SrNi<sub>2</sub>F<sub>6</sub> in P-31m
functional: r2SCAN+U
V/N: 13.9 Å3/atom

TaV<sub>4</sub>C<sub>5</sub> in I4/m
functional: r2SCAN
V/N: 9.4 Å3/atom

Li3Ti4Ni4In3Sn in R3m
functional: r2SCAN+rVV10
V/N: 14.8 Å3/atom

K2Cu3S2Cl in R-3m
functional: r2SCAN+rVV10
V/N: 24.3 Å3/atom

Ba<sub>2</sub>SrY<sub>2</sub>Cu<sub>2</sub>PtO<sub>10</sub> in C2/m
functional: r2SCAN+U
V/N: 14.0 Å3/atom

CdAl<sub>3</sub>As<sub>3</sub>Se in R3m
functional: r2SCAN
V/N: 24.1 Å3/atom

SmAgBi<sub>2</sub> in P4/nmm
functional: r2SCAN
V/N: 27.0 Å3/atom

ThTeSe<sub>2</sub> in Pm
functional: vdW-DF-cx
V/N: 30.2 Å3/atom

Sc<sub>3</sub>O<sub>2</sub>S<sub>2</sub> in P-6m2
functional: r2SCAN
V/N: 14.8 Å3/atom

LiTi<sub>2</sub>O<sub>4</sub> in Imm2
functional: r2SCAN
V/N: 9.9 Å3/atom
observed: LiTi2O4 (Fd-3m): volume = 10.55 Å³/atom (diffraction)

Ge<sub>8</sub>Te<sub>7</sub>Se in R3m
functional: r2SCAN+D4
V/N: 27.5 Å3/atom

Cs<sub>2</sub>SrSiSe<sub>4</sub> in P2<sub>1</sub>/c
functional: r2SCAN
V/N: 33.9 Å3/atom